DFT results

compound	space group	theory	result	lab value
HfTiGe2Si2	F222, #22	PET-OMAD-S (machine-learned potential)	shear modulus (Hill average) 85.58 GPa; Young's modulus (Hill average) 209.4 GPa	-
W3NbGe2Si6	C2/m, #12	SevenNet-l3i5 (machine-learned potential)	shear modulus (Hill average) 91.38 GPa; Young's modulus (Hill average) 238.6 GPa; Poisson's ratio (Hill average) 0.306; longitudinal speed of sound in a polycrystal 5.962 km/s; transverse speed of sound in a polycrystal 3.154 km/s; elastic Debye temperature 431.1 K	-
GaAlSbBi	Pmm2, #25	SevenNet-0 (machine-learned potential)	shear modulus (Hill average) 13.52 GPa; Young's modulus (Hill average) 36.49 GPa; Poisson's ratio (Hill average) 0.349; longitudinal speed of sound in a polycrystal 3.237 km/s; transverse speed of sound in a polycrystal 1.558 km/s; elastic Debye temperature 164.5 K	-
VGeSi	I4mm, #107	PET-OMat-S (machine-learned potential)	shear modulus (Hill average) 102.2 GPa; Young's modulus (Hill average) 249.8 GPa; elastic constant C11 221.7 GPa; elastic constant C12 151.3 GPa; elastic constant C13 85.21 GPa; elastic constant C33 264.1 GPa	-
Pb2Si3CGe4	R3m, #160	PET-MAD-S 1.6 (machine-learned potential)	shear modulus (Hill average) 19.02 GPa; Young's modulus (Hill average) 51.73 GPa; elastic constant C11 75.21 GPa; elastic constant C12 53.00 GPa; elastic constant C13 46.17 GPa; elastic constant C33 121.3 GPa	-
Nb4C3N	Pm-3m	PBEsol	shear modulus (Hill average) 208.6 GPa; Young's modulus (Hill average) 515.5 GPa; elastic constant C11 726.1 GPa; elastic constant C12 124.8 GPa; elastic constant C44 162.7 GPa	-
Zr3Si3N8	R3, #146	PET-OMAD-S (machine-learned potential)	shear modulus (Hill average) 72.48 GPa; Young's modulus (Hill average) 188.5 GPa; elastic constant C11 245.9 GPa; elastic constant C12 113.2 GPa; elastic constant C13 92.08 GPa; elastic constant C33 336.6 GPa	-
Ru2NiCu3 intermetallic	P-3m1, #164	MACE-MPA-0 (machine-learned potential)	shear modulus (Hill average) 70.05 GPa; Young's modulus (Hill average) 186.9 GPa; elastic constant C11 319.9 GPa; elastic constant C12 157.8 GPa; elastic constant C13 114.6 GPa; elastic constant C33 285.4 GPa	-
copper scandium gallium oxide Cu2ScGaO4	P-3m1, #164	PBEsol	shear modulus (Hill average) 51.53 GPa; Young's modulus (Hill average) 139.4 GPa; elastic constant C11 220.8 GPa; elastic constant C12 82.43 GPa; elastic constant C13 111.9 GPa	-
GeZr2O6	P-3m1, #164	MACE-MPA-0 (machine-learned potential)	shear modulus (Hill average) 74.49 GPa; Young's modulus (Hill average) 200.6 GPa; elastic constant C11 313.8 GPa; elastic constant C12 161.9 GPa; elastic constant C13 185.9 GPa; elastic constant C33 269.4 GPa	-
Ga3Al2P2Sb3	Imm2, #44	PET-MAD-S 1.6 (machine-learned potential)	shear modulus (Hill average) 35.54 GPa; Young's modulus (Hill average) 88.81 GPa; Poisson's ratio (Hill average) 0.249; Vickers hardness (empirical estimate) 5.367 GPa; longitudinal speed of sound in a polycrystal 4.846 km/s; transverse speed of sound in a polycrystal 2.800 km/s	-
wurtzite Si0.5Ge0.5	P63mc, #186	r2SCAN	shear modulus (Hill average) 62.76 GPa; Young's modulus (Hill average) 151.1 GPa; energy relative to the P-3m1 structure 10.75 meV/atom; Poisson's ratio (Hill average) 0.203; Vickers hardness (empirical estimate) 9.477 GPa	-
zinc blende gallium nitride	-	PBE	shear modulus (Hill average) 103.2 GPa; Young's modulus (Hill average) 257.8 GPa; elastic constant C11 252.5 GPa; elastic constant C12 129.8 GPa; elastic constant C44 146.3 GPa	C11 = 285 GPa (4.7 K, picosecond acoustics); GaN (F-43m): Young's modulus = 293 GPa (film, Berkovich nanoindentation), C12 = 149 GPa (film, 515 nm, 295 K, surface Brillouin scattering), C44 = 157.7 GPa (film, 515 nm, 295 K, surface Brillouin scattering); GaN (P63mc): shear modulus = 118 GPa
GaAlP2	P-4m2	GFN1-xTB (tight binding)	shear modulus (Hill average) 36.14 GPa; Young's modulus (Hill average) 92.40 GPa; elastic constant C11 123.2 GPa; elastic constant C12 32.45 GPa; elastic constant C13 52.86 GPa; elastic constant C33 102.2 GPa	-
AgGaSTe	R3m, #160	PET-MAD-S 1.6+D3(BJ) (machine-learned potential)	shear modulus (Hill average) 13.12 GPa; Young's modulus (Hill average) 36.10 GPa; elastic constant C11 77.09 GPa; elastic constant C12 44.54 GPa; elastic constant C13 29.14 GPa; elastic constant C33 75.58 GPa	-
ordered Mg2Sn0.5Ge0.5	P4/mmm, #123	PBE	shear modulus (Hill average) 31.27 GPa; Young's modulus (Hill average) 76.40 GPa; elastic constant C11 85.70 GPa; elastic constant C12 24.64 GPa; elastic constant C13 26.59 GPa; elastic constant C33 84.80 GPa	-